At the revPBE level, rock-salt TaC shows a C33 of 704 GPa, a C44 of 175 GPa and a C66 of 175 GPa. In experiments on it, the C44 is 153 GPa (B1, single crystal, ultrasonics). At the rVV10 level, ulexite (NaCaB₅O₆(OH)₆·5H₂O) shows a C33 of 70.9 GPa, a C44 of 19.7 GPa and a C66 of 14.8 GPa. According to HSE06+D3, matlockite-type PbBrF has a C33 of 53.9 GPa, a C44 of 23.4 GPa and a C66 of 33.9 GPa. At the revPBE level, hcp Cd shows a C33 of 33.3 GPa, a C44 of 8.5 GPa and a C66 of 12.0 GPa. Measurements on it find a C33 of 50.85 GPa (hexagonal, single crystal, 300 K), a C44 of 20.4 GPa (hcp, single crystal) and a C66 of 37.6 GPa (hcp, 293 K). At the r2SCAN0 level, MnB₄ (P2₁/c) shows a C33 of 563 GPa, a C44 of 268 GPa and a C66 of 281 GPa. At the PBE+U level, orthorhombic InVO₄ shows a C33 of 131 GPa, a C44 of 43.2 GPa and a C66 of 33.7 GPa. According to PBE+D3, NaBrO₃ (P2₁3) has a C33 of 58.7 GPa, a C44 of 16.2 GPa and a C66 of 16.2 GPa. Experimentally, it has a C44 of 15.1 GPa (298 K, ultrasonic pulse superposition). At the BEEF-vdW level, SmAlO3 (Pnma) shows a C33 of 364 GPa, a C44 of 137 GPa and a C66 of 144 GPa. At the SCAN level, scheelite LiYF₄ shows a C33 of 176 GPa, a C44 of 40.7 GPa and a C66 of 24.1 GPa. Measurements on LiYF4 (I41/a) find a C33 of 156 GPa (tetragonal, single crystal, 298 K), a C44 of 40.6 GPa (ultrasonic) and a C66 of 17.7 GPa (ultrasonic). According to r2SCANh, corundum-type V₂O₃ (R3̄c) has a C33 of 354 GPa, a C44 of 110 GPa and a C66 of 100 GPa. Measurements on V2O3 (R-3c) find a C33 of 316 GPa (high-temperature metallic phase, 298 K) and a C44 of 80 GPa (high-temperature metallic phase, 273 K). At the BEEF-vdW level, rutile NiF₂ shows a C33 of 187 GPa, a C44 of 39.4 GPa and a C66 of 81.2 GPa. Experiment gives it a C33 of 220.8 GPa (300 K, ultrasonic pulse superposition), a C44 of 46.5 GPa (300 K, ultrasonic pulse superposition) and a C66 of 99.4 GPa (300 K, ultrasonic pulse superposition). At the BLYP level, ScAlO₃ perovskite (Pnma) shows a C33 of 373 GPa, a C44 of 106 GPa and a C66 of 140 GPa. At the r2SCAN+D4 level, xenotime TmPO₄ shows a C33 of 408 GPa, a C44 of 89.2 GPa and a C66 of 22.8 GPa. Experiment gives it a C44 of 67 GPa (zircon, earlier measurement) and a C66 of 16 GPa (zircon, earlier measurement). According to revPBE+D3, CaZn2 (Imma) has a C33 of 76.8 GPa, a C44 of 24.0 GPa and a C66 of 19.9 GPa. According to DFT-PBEsol, B1 AgCl has a C33 of 77.2 GPa, a C44 of 4.7 GPa and a C66 of 4.7 GPa. Measurements on it find a C44 of 6.25 GPa (single crystal, 293 K, ultrasonic). According to revPBE+D3, orthorhombic perovskite NdScO₃ has a C33 of 274 GPa, a C44 of 85.1 GPa and a C66 of 101 GPa. According to vdW-DF2, gray As (R-3m) (remark: it relaxed far from the starting structure) has a C33 of 11.3 GPa, a C44 of 5.8 GPa and a C66 of 29.8 GPa. In experiments on it, the C33 is 58.7 GPa (trigonal, single crystal, 298 K), the C44 is 22.5 GPa (single crystal, ultrasonic pulse echo) and the C66 is 50 GPa (single crystal, ultrasonic pulse echo). According to optB86b-vdW, 2H-AlN has a C33 of 360 GPa, a C44 of 112 GPa and a C66 of 124 GPa. In experiments on it, the C33 is 395 GPa (wurtzite), the C44 is 125 GPa (wurtzite, 298 K) and the C66 is 135 GPa (wurtzite, 300 K, obtained as (C11-C12)/2). According to PBE+D3, rutile ZnF2 (P42/mnm) has a C33 of 185 GPa, a C44 of 33.2 GPa and a C66 of 78.1 GPa. As measured, it has a C33 of 192.2 GPa, a C44 of 39.5 GPa and a C66 of 80.7 GPa. According to DFT-PBE, half-Heusler TiNiSn (F-43m) has a C33 of 220 GPa, a C44 of 65.6 GPa and a C66 of 65.6 GPa. According to SCAN, chalcopyrite ZnGeAs2 (I-42d) has a C33 of 109 GPa, a C44 of 56.4 GPa and a C66 of 54.9 GPa. According to rev-vdW-DF2, UO₂ (Fm3̄m) has a C33 of 384 GPa, a C44 of 74.9 GPa and a C66 of 74.9 GPa. Measurements on it find a C44 of 64.1 GPa (single crystal, 300 K). According to revPBE+D3, rhodochrosite (MnCO₃) (remark: D3 may have made this false) has a C33 of 114 GPa, a C44 of 38.8 GPa and a C66 of 56.6 GPa. In experiments on MnCO3 (R-3c), the C33 is 133 GPa (Brillouin scattering), the C44 is 44.5 GPa (Brillouin scattering) and the C66 is 66 GPa (Brillouin scattering). According to r2SCAN+D4, infinite-layer LaNiO₂ has a C33 of 264 GPa, a C44 of 48.5 GPa and a C66 of 91.1 GPa. At the AM05 level, body-centered cubic Nb shows a C33 of 265 GPa, a C44 of 19.0 GPa and a C66 of 19.0 GPa. Measurements on it find a C44 of 28.5 GPa (300 K). According to revPBE+D3, CsCl-type TmCd has a C33 of 86.0 GPa, a C44 of 53.5 GPa and a C66 of 53.5 GPa. According to rVV10, YAG (Y₃Al₅O₁₂) (Ia3̄d) has a C33 of 307 GPa, a C44 of 105 GPa and a C66 of 105 GPa. Experiment gives Y3Al5O12 (Ia-3d) a C44 of 115.1 GPa (295 K). At the DFT-PBE level, C16 Zr2Ni (I4/mcm) shows a C33 of 159 GPa, a C44 of 23.5 GPa and a C66 of 7.4 GPa. Experiment gives Zr2Ni (I4/mcm) a C33 of 147 GPa (CuAl2 (C16) type), a C44 of 24 GPa (CuAl2 (C16) type) and a C66 of 9.66 GPa (single crystal, 293 K). According to vdW-DF-cx, Al (Fm3̄m) has a C33 of 118 GPa, a C44 of 34.4 GPa and a C66 of 34.4 GPa. Measurements on Al (Fm-3m) find a C44 of 28.4 GPa (fcc, single crystal, 298 K). At the vdW-DF-cx level, β-LiGaO₂ shows a C33 of 152 GPa, a C44 of 47.9 GPa and a C66 of 49.0 GPa. At the RPBE level, mullite-type Bi₂Ga₄O₉ shows a C33 of 178 GPa, a C44 of 55.1 GPa and a C66 of 62.3 GPa. At the B3LYP level, matlockite-type SrClF (P4/nmm) shows a C33 of 61.7 GPa, a C44 of 24.4 GPa and a C66 of 25.8 GPa. Measurements on it find a C33 of 76.8 GPa (ultrasonic and Brillouin scattering), a C44 of 28.7 GPa (ultrasonic and Brillouin scattering) and a C66 of 31.5 GPa (ultrasonic and Brillouin scattering).